Simulation summary

PBEsol predicts that Sn-site Co (Co_Sn) in NiAs-type IrSn (5.56% Co) has an average DOS within approximately ±0.4 eV of the Fermi level of 0.531 states/eV per atom, a spin polarization near EF of -12.62 %, a M_tot per cell of 2.757 μB and a maximum local spin moment of 1.985 μB. PET-OMat-S (machine-learned potential) gives a neutral Nb vacancy (V_Nb) (site 3 of 3) in Nb₇Ru intermetallic [No. 139] (32-atom cell, Nb-rich) a defect formation enthalpy ΔHf of 3.15 eV. r2SCAN+SOC gives Sn substituting for In in WPt6In [P4/mmm] (1 in 4) (remark: doubtful: it includes the strain energy of another functional's geometry) a substitutional energy of 0.72 eV. BLYP gives Sr₄RhAu intermetallic [No. 123] a calculated band-gap energy of 0.00 eV. HSE06 gives Zr-site Mo (Mo_Zr) in 1T-ZrTe₂ [No. 164] (1 in 9) (remark: doubtful: it includes the strain energy of another functional's geometry) a substitutional energy of 2.89 eV. LDA predicts that a 2D form of h-BN (3 layers) has a calculated band-gap energy of 4.17 eV. In experiments on BN (hexagonal, trilayer, P63/mmc), the band gap is 6.2 eV (few layers, doped, 3 layers, 4.7 K, scanning tunnelling spectroscopy). TASK gives a neutral Al-on-S antisite (2-fold site) in Al2S3 [I41md] (40-atom cell) a M_tot per cell of 0.997 μB and a maximum local spin moment of 0.211 μB. r2SCAN+rVV10 gives PdNi₂InSb (palladium nickel indium antimonide) [No. 156] a mean atomic volume of 16.2 Å3/atom. r2SCAN predicts that the (110) surface plane of ScZr₂Bi intermetallic [No. 63] (8.3 Å film) has a work function Φ of 3.45 eV. PBEsol gives Cu-site Mn (Mn_Cu) in CsCu₄S₃ (cesium copper sulfide) [No. 123] (1 in 16) a substitutional energy of -0.64 eV. r2SCAN predicts that a neutral native O interstitial (Oᵢ) in KLi₆IrO₆ (potassium lithium iridium oxide) [No. 166] (28-atom cell) has a largest displacement of a host atom of 0.959 Å. PBEsol+DMFT predicts that CaRhFeAs2 [F222] has a largest lasting magnetic moment of any d shell in the paramagnetic regime of 0.742 μB, a largest instantaneous d-shell moment m_inst of 1.892 μB and a quasiparticle mass enhancement of 1.601.